{"formula": "CaGaAlS4", "sg": "Cmcm, orthorhombic", "xc": "TM", "remark": "doubtful: the cell isn't fully relaxed", "mean atomic volume [A^3/atom]": 22}
{"formula": "GdRbS2", "sg": "R-3m", "measured": "volume = 27.71 Å³/atom (293 K, diffraction)", "xc": "PBEsol", "mean atomic volume [A^3/atom]": 27}
{"formula": "YGaO3", "sg": "R32, rhombohedral", "xc": "LDA", "mean atomic volume [A^3/atom]": 12}
{"formula": "SrInO6I", "sg": "P312, trigonal", "xc": "PBEsol", "mean atomic volume [A^3/atom]": 15}
{"formula": "HfTa2Cu", "sg": "P4/mmm, tetragonal", "xc": "HISS", "mean atomic volume [A^3/atom]": 18}
{"formula": "Sc4InN5", "sg": "I4/m, tetragonal", "xc": "r2SCAN+rVV10", "mean atomic volume [A^3/atom]": 12}
{"formula": "CaCl4", "sg": "P-1, triclinic", "xc": "r²SCAN", "mean atomic volume [A^3/atom]": 27}
{"formula": "Pt7Ag", "sg": "Fm-3m, cubic", "xc": "GFN1-xTB (tight binding)", "mean atomic volume [A^3/atom]": 17}
{"formula": "Co2SnGe2", "sg": "P-3m1, trigonal", "xc": "vdW-DF-C09", "mean atomic volume [A^3/atom]": 15}
{"formula": "Hg2Zn2S3Te", "sg": "P3m1, trigonal", "xc": "LDA", "mean atomic volume [A^3/atom]": 23}
{"formula": "AgSn2", "sg": "R-3m, rhombohedral", "xc": "PBEsol", "mean atomic volume [A^3/atom]": 25}
{"formula": "Cs3RbTeHI", "sg": "I4mm, tetragonal", "xc": "PBEsol", "mean atomic volume [A^3/atom]": 44}
{"formula": "ScTaN2O", "sg": "Pmc21, orthorhombic", "xc": "r²SCAN", "mean atomic volume [A^3/atom]": 12}
{"formula": "V3Pb", "sg": "Cmcm, orthorhombic", "measured": "V3Pb (Pm-3n): volume = 15.04 Å³/atom (diffraction)", "xc": "r²SCAN", "mean atomic volume [A^3/atom]": 16}
{"formula": "ScTi2N3", "sg": "P-3m1, trigonal", "xc": "r2SCAN+SOC", "mean atomic volume [A^3/atom]": 10}
{"formula": "In3Ga3Sb2As4", "sg": "Cm, monoclinic", "xc": "PET-MAD-S 1.6 (machine-learned potential)", "mean atomic volume [A^3/atom]": 28}
{"formula": "SnSi3O8", "sg": "Pmmm, orthorhombic", "xc": "LDA", "mean atomic volume [A^3/atom]": 9}
{"formula": "CuNb2S5O", "sg": "P1, triclinic", "case": "+1.5% uniaxial strain along [010]", "xc": "r2SCAN+rVV10", "mean atomic volume [A^3/atom]": 21}
{"formula": "As2S2Te", "sg": "R3m, rhombohedral", "xc": "r2SCAN+rVV10", "mean atomic volume [A^3/atom]": 23}
{"formula": "NbZn2Ga", "sg": "P4/mmm", "xc": "HSE06", "mean atomic volume [A^3/atom]": 15}
{"formula": "Ta5Ge", "sg": "Cmmm, orthorhombic", "xc": "r2SCAN+SOC", "mean atomic volume [A^3/atom]": 17}
{"formula": "TiVPd2Si4", "sg": "P4/mmm, tetragonal", "xc": "PBEsol", "mean atomic volume [A^3/atom]": 13}
{"formula": "CaY4Se7", "sg": "Cm, monoclinic", "xc": "LDA", "mean atomic volume [A^3/atom]": 25}
{"formula": "Mg2BiSbO6", "sg": "R-3, rhombohedral", "xc": "PBEsol", "mean atomic volume [A^3/atom]": 13}